DFT results

Ru2ErH5 (Cmmm, #65) by DFT-r2SCAN → volume per atom 8.9 Å³/atom
OsW2N (P-6m2, #187) by DFT-PBEsol → volume per atom 12.4 Å³/atom
Al4Ti2C5 (R-3m, #166) by DFT-r2SCAN → volume per atom 10.9 Å³/atom
WSiS4 (Pca21) by HSE06+D3 → volume per atom 22.0 Å³/atom
Mo2Co2Cs4N7 (P-1, #2) by DFT-r2SCAN → volume per atom 20.9 Å³/atom
Sn2Cu7Tl2O12 (C2/m, #12) by r2SCAN+U+rVV10 → volume per atom 14.1 Å³/atom
CuGeSiO5 (Pnnm, #58) by r2SCAN+U+rVV10 → volume per atom 11.4 Å³/atom
CdAl3Sb3Se (R3m) by DFT-r2SCAN → volume per atom 29.2 Å³/atom
Gd2O2(CO3) (Cmcm) by DFT-r2SCAN → volume per atom 12.7 Å³/atom
Re3Nb5 (Im-3m, #229) by revTPSS → volume per atom 16.3 Å³/atom
DyKTe2 (R-3m, #166) by r2SCAN+rVV10 → volume per atom 34.7 Å³/atom
AlGaK2Se4 (I-42m, #121) by DFT-HSE06 → volume per atom 26.7 Å³/atom
ThCeO4 (P4/mmm, #123) by DFT-PBEsol → volume per atom 13.7 Å³/atom
cubic Laves phase Al2Gd by DFT-r2SCAN → volume per atom 20.4 Å³/atom
Ti20SbS36 (P-3m1, #164) by DFT-r2SCAN → volume per atom 19.8 Å³/atom
HgV2O6 (mercury(II) metavanadate) (Ccce, #68) by r2SCAN+rVV10 → volume per atom 12.5 Å³/atom [lab value: HgV2O6 (Pbca): volume = 11.69 Å³/atom (293 K, diffraction)]
LiGe2(AsO4)3 (R-3c) by r2SCAN+rVV10 → volume per atom 12.4 Å³/atom
Y3AsSe3 (Pm-3m, #221) by r2SCAN+rVV10 → volume per atom 26.8 Å³/atom
AlCuCs2Cl5F (P-1, #2) by DFT-HSE06 → volume per atom 35.2 Å³/atom
Pb2Hf2ZrN3 (I4/mmm), no spin by DFT-r2SCAN → volume per atom 17.0 Å³/atom
BiAg2IClF3 (P-1, #2) by DFT-HSE06 → volume per atom 26.1 Å³/atom
BeGeO3 (R-3c) by DFT-HSE06 → volume per atom 8.2 Å³/atom
Li4MgIn2GeTe2S6 (P2) by r2SCAN+rVV10 → volume per atom 23.5 Å³/atom
Na26YNb7O32 (P1) by DFT-r2SCAN → volume per atom 12.3 Å³/atom
As2O5 (diarsenic pentoxide) (P41212, #92) by r2SCAN+rVV10 → volume per atom 12.1 Å³/atom [lab value: As2O5 (P212121): volume = 12.07 Å³/atom (diffraction)]
Sn3CuNi2Zr3 (Imm2, #44) by r2SCAN+rVV10 → volume per atom 19.1 Å³/atom
AgLu7Ge4O20 (P-1, #2) by DFT-r2SCAN → volume per atom 13.3 Å³/atom
CsAgTeS3 (P21/c) by r2SCAN+rVV10 → volume per atom 29.0 Å³/atom
InGeO2N (C2/m, #12) by DFT-HSE06 → volume per atom 12.0 Å³/atom
CaSnB2O6 (R-3, #148) by r2SCAN+rVV10 → volume per atom 10.9 Å³/atom [lab value: volume = 10.96 Å³/atom (diffraction)]
Nb19CsSb5Te4 (P4mm, #99) by r2SCAN+rVV10 → volume per atom 25.0 Å³/atom
AlBa3Te4Br (I4/mcm, #140) by r2SCAN+rVV10 → volume per atom 35.5 Å³/atom